compound & symmetry & functional & remark & E_form [eV atom⁻¹] & observed \\
\hline
InGa2AlSb4 & P3m1 & DFT (PBEsol) & - & -0.08 & - \\
Sr3Ga2Se6 & I4/mmm, No. 139 & DFT (PBEsol) & - & -1.24 & - \\
Ba3B2Hf3O12 & P-62m, No. 189 & WC & doubtful: it includes the strain energy of another functional's geometry & -3.19 & - \\
PtCuSb2 & P-3m1, No. 164 & DFT (PBEsol) & - & -0.27 & - \\
spinel cadmium aluminum oxide & - & MACE-MPA-0 (machine-learned potential) & - & -2.58 & formation enthalpy = -1917 kJ/mol (298 K, Kubaschewski's thermochemical tables) \\
YNi4Ga & Cmmm, No. 65 & DFT-LDA & - & -0.54 & - \\
BaSrZn2SiGe & P3m1, No. 156 & r2SCAN meta-GGA & - & -0.55 & - \\
ZrAg5 & Cmmm, No. 65 & r2SCAN meta-GGA & - & 0.07 & - \\